Simulation summary

Compound & Space group & System & Functional & Volume calculated with the PBEsol functional [Å³/atom] & Energy of formation ΔE$_f$ (GGA-PBEsol) [eV atom⁻¹] & experimental value \\
\hline
HgNi & Pm-3m & compare: mixture & PBEsol & 14.74 & 0.118 & HgNi (P4/mmm): volume = 13.99 Å³/atom (diffraction) \\